Simulation summary

Calculations on MgCo$_3$B$_2$ [P6$_2$22, No. 180] (no spin) with r2SCAN yield a calculated band-gap energy of 0.00 eV.
Calculations on YbScAs [I4/mmm, No. 139] with r2SCAN+rVV10 yield a calculated band-gap energy of 0.00 eV.
Calculations on ordered AuI$_{0.75}$Cl$_{0.25}$ [Pmm2, No. 25] with HSE06 yield a calculated band-gap energy of 1.98 eV.
With r2SCANh, we obtain for potassium fluoride [F$\bar{4}$3m, No. 216] a calculated band-gap energy of 6.71 eV. As measured, KF (Fm-3m) has an optical gap of 9.8 eV (lowest absorption peak).
Calculations on TlLu(CO$_3$)$_2$ [C2/c, No. 15] with DD-r2SCANH with spin-orbit coupling yield a calculated band-gap energy of 6.76 eV.
With HSE06, we obtain for defect chalcopyrite CdAl2Te4 [I-4] a calculated band-gap energy of 2.57 eV.
With HSE06, we obtain for SbAs$_2$S$_3$I$_3$ [P2$_1$, No. 4] a calculated band-gap energy of 2.49 eV.
With HSE06, we obtain for YAgS$_2$ [R$\bar{3}$m, No. 166] a calculated band-gap energy of 2.99 eV.
With r2SCAN, we obtain for Ni3Ga [Pm-3m] a calculated band-gap energy of 0.00 eV. Experimentally, it has a band gap of 0 eV (Cu3Au type, a metal, no gap).
Calculations on α-nickel molybdate [C2/m, No. 12] with r2SCAN+U yield a calculated band-gap energy of 3.28 eV. Experimentally, it has an optical gap of 2.81 eV (powder, UV-Vis diffuse reflectance).
Calculations on SrGeO$_2$(OH)$_2$ [Cc, No. 9] with HSE06 yield a calculated band-gap energy of 5.85 eV.
With HSE06, we obtain for Li4Mg3GeAs2 [P3m1] a calculated band-gap energy of 1.00 eV.